crystal & space group & system & lab value & functional & remark & result \\
\hline
Ru4Nb3C6 & R-3m & - & - & r2SCAN & - & cell volume per atom 11.5 Å³ per atom \\
Cs2NaAgF6 & Fm-3m & - & - & LDA (VWN) & doubtful: the average over energy may be far from the value at the Fermi level itself, and can even change the other way & density of electronic states g(E) within roughly 0.2 eV on either side of the Fermi level 0.927 states/eV per atom \\
C6H10INPbS2 & P-1 & - & - & rVV10 & - & formation energy from the elements -0.24 eV/atom \\
Lu2SbO2 & I4/mmm & - & - & WC & doubtful: it includes the strain energy of another functional's geometry & formation energy from the elements -2.69 eV/atom \\
PdPtBi2O8 & P2/m & -0.5% biaxial strain parallel to (100) & - & PBEsol & doubtful: the cells may differ in a second way, such as a distortion that only some of them made, so their differences needn't come from the stated change & density of electronic states g(E) within roughly 0.4 eV on either side of the Fermi level 0.408 states/eV per atom; strain energy 0.653 meV/atom; mean in-plane normal stress in the tension-positive convention -0.786 GPa \\
Sc5AsS4 & Immm & - & - & LDA & doubtful: it includes the strain energy of another functional's geometry & formation energy from the elements -1.99 eV/atom \\
Cu8AgAu & P2/m & - & - & MGGAC & - & density of electronic states g(E) within roughly 0.2 eV on either side of the Fermi level 0.272 states/eV per atom \\
delta-Ni2Al3 & P-3m1 & - & - & PBEsol & - & K_0 143 GPa \\
LiScInAl & Pmmm & - & - & PET-OMAD-S (machine-learned potential) & doubtful: it relaxed to a cell whose proportions differ from the given one's by over 8% & cell volume per atom 19.0 Å³ per atom \\
CoAg3C6N6 & P-31m & - & - & PBEsol & doubtful: two programs disagree under PBEsol & hole effective mass m_h* harmonically averaged over directions 1.085 mₑ \\
Ti2Ta3Nb3 & Immm & - & - & PBEsol & - & density of electronic states g(E) within roughly 0.2 eV on either side of the Fermi level 1.579 states/eV per atom \\
ZrS3 & Cmcm & +1.5% uniaxial strain parallel to [001] & - & LDA & - & electron effective mass 0.74 mₑ \\
SnW2S8 & P-3m1 & - & - & vdW-DF & - & density of electronic states g(E) within roughly 0.4 eV on either side of the Fermi level 0.513 states/eV per atom \\
Ta2NbB6 & R-3m & - & - & PET-OMat-S (machine-learned potential) & - & elastic constant C44 223.4 GPa; Voigt-Reuss-Hill Poisson ratio ν_VRH 0.211; polycrystalline longitudinal sound velocity 7.359 km/s; isotropic aggregate V_S 4.456 km/s; θ_D from the mean sound velocity 698.3 K \\
WSn2S6 & C2/m & -2% uniaxial strain parallel to [010] & - & r2SCAN+rVV10 & - & length of lattice vector a 16.17 Å; b-axis lattice constant 3.456 Å; cell length c 7.255 Å; mass per unit volume 5.136 g/cm³; nearest-neighbor distance averaged over all atoms 2.464 Å; shortest W nearest-neighbour distance 2.392 Å \\
Ni2PtAl3 & P3m1 & +0.5% biaxial strain parallel to (10-10) & - & LDA & - & density of electronic states g(E) within roughly 0.2 eV on either side of the Fermi level 0.504 states/eV per atom \\
C5H5NTe3 & P-1 & +2.4% equibiaxial strain in (001), other strain components zero & - & r2SCAN+D3(BJ) & - & strain energy 1.267 meV/atom; mean in-plane normal stress in the tension-positive convention 0.457 GPa \\
ZnInPS & R3m & - & - & N12 & - & formation energy from the elements -0.41 eV/atom \\
AuGaSTe & P3m1 & - & - & LDA & - & cell volume per atom 24.7 Å³ per atom \\
Cd3S2Te & P63mc & - & - & PBEsol & - & formation energy from the elements -0.50 eV/atom \\
CsTaF6 & R-3 & - & - & PBEsol & - & cell volume per atom 25.9 Å³ per atom \\
Y5Ti3N8 & R-3m & 50% unlike-species pairs, C2/m ordering & - & PBEsol & - & formation energy from the elements -1.76 eV/atom \\
In6WO12 & R-3 & +1.5% biaxial strain parallel to (11-20) & - & HSE06 & - & calculated direct gap E_g,dir 3.657 eV; strain energy 4.210 meV/atom; mean in-plane normal stress in the tension-positive convention 3.854 GPa \\
Ir5InAl4 & P4/mmm & - & - & LDA & - & formation energy from the elements -0.80 eV/atom \\
Co4Rh & I4/m & - & - & PBEsol & - & length of lattice vector a 5.616 Å; cell length c 3.547 Å; mass per unit volume 10.05 g/cm³; nearest-neighbor distance averaged over all atoms 2.454 Å; shortest Rh nearest-neighbour distance 2.516 Å; longest Rh–X distance (X = first-shell neighbor) 2.526 Å \\
CuBr & P63mc & at p = 3 GPa & CuBr (P63mc) at ambient pressure: volume 23.77 Å³/atom (diffraction) & PBEsol & - & cell volume per atom 20.8 Å³ per atom \\
Zn2Sc2S2Se3 & P-3m1 & - & - & rev-vdW-DF2 & - & calculated electronic band gap 0.48 eV \\
CrMoCN & P3m1 & +2% biaxial strain parallel to (0001) & - & PBEsol & - & calculated electronic band gap 0.00 eV \\
CaAl2ZrO6 & P4/mmm & - & - & MACE-MPA-0 (machine-learned potential) & without LO-TO splitting & ω_max(Γ) 818 cm⁻¹ \\
LiNbIrAl & P-42m & +0.8% biaxial strain in the (100) plane & - & HSEsol & - & calculated electronic band gap 0.00 eV \\
C4H10O & P1 & - & - & r2SCAN+D3(BJ) & without LO-TO splitting & ω_max(Γ) 3466 cm⁻¹ \\
Hf2W2C3 & C2/m & cell parameters taken from Hf2Ta2C3 & - & r2SCAN & - & calculated electronic band gap 0.00 eV \\